formula & symmetry & case & expt. & functional & remark & result \\
\hline
zinc blende BP & - & biaxially strained by +0.8% in the (001) plane & - & PET-MAD-S 1.6 (machine-learned potential) & - & energy relative to the unstrained cell 1.594 meV/atom; mean in-plane stress, positive in tension 2.807 GPa \\
hexagonal GaN & - & biaxially strained by -0.5% in the (0001) plane & - & PET-OMAD-S (machine-learned potential) & - & energy relative to the unstrained cell 0.762 meV/atom; mean in-plane stress, positive in tension -2.156 GPa \\
La2TiO5 (lanthanum titanium oxide) & Pnma, No. 62 & biaxially strained by -1% in the (010) plane & - & DFT-PBEsol & - & energy relative to the unstrained cell 1.741 meV/atom; mean in-plane stress, positive in tension -1.786 GPa \\
HfSnO4 (hafnium tin oxide) & P-421m, No. 113 & - & - & DFT-PBEsol & - & static dielectric constant 18.2 \\
ordered Ga0.8Al0.2P & I-4, No. 82 & - & - & DFT-PBE & - & hole mass (harmonic mean over directions) 0.231 m_e \\
Sr2NiWO6 & P4/mcc & - & Sr2NiWO6 (I4/m): band gap 3.17 eV (powder, diffuse reflectance) & DFT (LDA) & not the ground state & computed band gap 0.00 eV \\
ScIn2AlN4 (scandium indium aluminum nitride) & Cmmm, No. 65 & - & - & DFT-PBEsol & - & lattice constant a 6.331 Å; lattice constant b 8.949 Å; lattice constant c 3.182 Å; density 6.588 g/cm³; mean distance to the nearest neighbour 2.184 Å \\
SiGe & Ama2 & +2% uniaxial strain along [010] & - & DFT-PBEsol & - & lowest optical phonon at the zone centre (negative if imaginary) 65.04 cm⁻¹ \\
PtS2 & - & sheet & - & DFT-PBE & - & electron affinity 4.59 eV \\
Cu3Sn & Pmmn & at 3 GPa & Cu3Sn (Cmcm) at ambient pressure: band gap 0 eV (metallic, no gap) & DFT-PBE & - & computed band gap 0.00 eV \\
BaPtSb (barium platinum antimonide) & P-6m2, No. 187 & - & - & WC & - & density of states within about 0.2 eV of the Fermi level 0.677 states/eV per atom \\
WN (tungsten nitride) & F-43m, No. 216 & - & WN (P-6m2): volume 10.23 Å³/atom (diffraction) & DFT (r2SCAN) & - & volume 12.5 Å³/atom \\
MgZnSi2As4 & I-4 & - & - & DFT (r2SCAN) & - & volume 22.4 Å³/atom \\
AlGe2TaO6 & Fm-3m, No. 225 & P = 6 GPa & - & PBE0@PBE & - & computed band gap 3.78 eV \\
fcc ErH2 & - & - & density 8.36 g/cm³ (fluorite), a = 5.123 Å (fcc) & DFT-PBEsol & - & density 8.245 g/cm³; mean distance to the nearest neighbour 2.229 Å; lattice constant a 5.147 Å; mean distance from the Er site to its 8 nearest neighbours 2.229 Å \\
intermetallic SmRhIn5 & P4/mmm, No. 123 & - & a = 4.614, c = 7.459 Å (single crystal, single-crystal X-ray diffraction) & DFT-PBEsol & - & density 8.629 g/cm³; mean distance to the nearest neighbour 2.880 Å; lattice constant a 4.618 Å; lattice constant c 7.466 Å; mean distance from the Sm site to its 12 nearest neighbours 3.240 Å \\